tetragonal IRaSi [No. 82] was studied in r2SCAN, where its ρ equals 4.63 g/cm^3, its decomposition energy ΔEd (compound minus competing phases) equals 61 meV per atom and its E_coh equals 3.62 eV atom⁻¹.

cubic Cu₃Sb₄Tb₃ [No. 220] was studied in r2SCAN, where its incompressibility equals 84 GPa.

rhombohedral CaCu₂GeSnTe₄ [No. 160] was studied in r2SCAN+rVV10 (remark: without LO-TO splitting), where its top zone-centre optical mode equals 207 cm^-1.

Measurements on YVO4 (I41/amd) find a thermal conductivity of 12.1 W/(m K) (along c, 295 K, quasi-one-dimensional flash method). YVO4 [I41/amd] (temperature: 300) was studied in r2SCAN, where its c-axis lattice thermal conductivity at 300 K from the Boltzmann transport equation with r2SCAN equals 11.52 W m⁻¹ K⁻¹.